DFT results

Calculations on Mn₂FePtNi₁₂ (No. 47) ((010) plane strained biaxially by +2%) with PBEsol yield a calculated band gap of 0.00 eV.
With PBE0, we obtain for TiSi₂O₆ (No. 5) (-2.4% equibiaxial strain in (001), other strain components zero) a calculated band gap of 6.92 eV.
Calculations on Y₃Sc₂In₃N₈ (No. 6) (+1.5% [010] uniaxial strain) with HSEsol yield a calculated band gap of 2.22 eV.
Calculations on AlBN₂ (No. 187) with HSE06 yield a calculated band gap of 3.50 eV.
Calculations on SnSi₂ (No. 44) (shear strain of +3.38% between the [010] and [001] directions) with r2SCAN (remark: doubtful: the k-points may have missed a band edge, or a crossing of bands) yield a calculated band gap of 0.45 eV.
Calculations on PbCaTi₂O₆ (No. 121) (using the PbCaHf₂O₆ cell parameters) with r2SCAN yield a calculated band gap of 2.18 eV.
Calculations on NaLiTiCoO₄ (No. 8) with PW91 (remark: doubtful: the gap is so narrow that the bands may be crossed or inverted) yield a calculated band gap of 0.12 eV.
With PBE, we obtain for strontium magnesium fluoride (No. 36) a calculated band gap of 6.70 eV.
With SCAN, we obtain for CuScS₂ (No. 31) a calculated band gap of 0.51 eV. Measurements on CuScS2 (P3m1) find a band gap of 1.8 eV (optical absorption).
Calculations on Ti3WIrCu5 (Amm2) (at 4 GPa) with r2SCAN yield a calculated band gap of 0.00 eV.
Calculations on LaYF₆ (No. 10) with PBEsol yield a calculated band gap of 6.55 eV.
Calculations on ordered WSe₀.₂₅S₁.₇₅ (No. 160) with vdW-DF-C09 yield a calculated band gap of 0.89 eV.
Calculations on Y₆ScAlN₈ (No. 12) with mBJ yield a calculated band gap of 1.13 eV.
With PBEsol, we obtain for B1 sodium hydride (+1% equibiaxial strain in (001), other strain components zero) a calculated band gap of 3.57 eV.
Calculations on ordered Sc₀.₅Ga₀.₅N (No. 166) with LDA (VWN) yield a calculated band gap of 1.33 eV.
Calculations on 1T-HfS2 (P-3m1) (+1% uniaxial strain along [1-100]) with LDA yield a calculated band gap of 0.72 eV. As measured, unstrained HfS2 (P-3m1) has a band gap of 1.96 eV.
Calculations on Ta3NbO10 (Pm) with PBEsol yield a calculated band gap of 1.67 eV.
Calculations on kalsilite (KAlSiO₄) (No. 173) (+2% equibiaxial strain in (0001), other strain components zero) with HSE06@PBE yield a calculated band gap of 6.15 eV.
Calculations on Sr₂ZrSnO₆ (No. 83) ((110) plane strained biaxially by -1%) with HSE06@PBE yield a calculated band gap of 5.32 eV.
With GW (G0W0 from PBE), we obtain for K₄PCl (No. 187) a calculated band gap of 1.03 eV.
Calculations on ordered SnS₀.₅Se₁.₅ (No. 156) with HSE06 yield a calculated band gap of 0.00 eV.
Calculations on MgZn2Te3 (P3m1) (-0.8% biaxial strain in the (11-20) plane) with HSE06@PBE yield a calculated band gap of 2.12 eV.
With PBE, we obtain for ordered NiGe₀.₂₅Si₀.₇₅ (No. 6) (shear strain of +0.75% between the [100] and [001] directions) a calculated band gap of 0.00 eV.
With PBE, we obtain for ScYO₃ (No. 156) a calculated band gap of 3.58 eV. When ScYO3 (amorphous) is measured, the band gap is 6.0 eV (film).
With r2SCAN, we obtain for wurtzite cadmium selenide (under 6 GPa) a calculated band gap of 1.42 eV. As measured, CdSe (P63mc) at ambient pressure has a band gap of 1.8 eV (295 K).
Calculations on Nb₃N₂O₃ (No. 36) with WC yield a calculated band gap of 0.00 eV.
Calculations on In8TeSeS6 (Cm) with optB86b-vdW yield a calculated band gap of 1.17 eV.
With PBE0, we obtain for ordered Sc₀.₇₅Al₀.₂₅N (No. 65) a calculated band gap of 1.94 eV.
With PBEsol, we obtain for TaSn (No. 164) a calculated band gap of 0.00 eV.
With PBEsol+D3(BJ), we obtain for indium monotelluride (No. 194) (remark: doubtful: the gap is so narrow that the bands may be crossed or inverted) a calculated band gap of 0.10 eV. Experiment gives InTe (P63/mmc) a band gap of 1.8 eV (film, 2 layers, scanning tunnelling spectroscopy).
With HSE06@PBE, we obtain for cubic calcium zirconate (No. 221) (under 1.5 GPa) a calculated band gap of 5.28 eV.
Calculations on ordered Mg₀.₂₅Zn₀.₇₅O (No. 156) ((112̄0) plane strained biaxially by +2.4%) with PBE0@PBE yield a calculated band gap of 3.56 eV. Experiment gives Mg0.25Zn0.75O (alloy, wurtzite, P63mc) a band gap of 3.8 eV (film, 300 K, optical absorption).